Computed values

[PBE+D3] AlB2-type scandium diboride: formation energy = -0.92 eV/atom [lab value: formation enthalpy -307 kJ/mol (AlB2 type, solution calorimetry)]
[r²SCAN] rutile magnesium difluoride: bulk modulus = 105 GPa [lab value: bulk modulus 100.99 GPa (rutile, single crystal, 298 K, adiabatic, Hill average from single-crystal constants, ultrasonic pulse)]
[revPBE] spinel CdCr2Se4 (space group Fd-3m): spin moment of Cr = 2.91 μB
[LAK] wulfenite (lead molybdenum oxide): elastic constant C33 = 97.2 GPa, elastic constant C44 = 27.3 GPa, elastic constant C66 = 37.6 GPa [lab value: C33 91.7 GPa (experiment of Coquin 1971), C44 26.7 GPa (experiment of Coquin 1971), C66 35.4 GPa (experiment of Gabrielyan 1975)]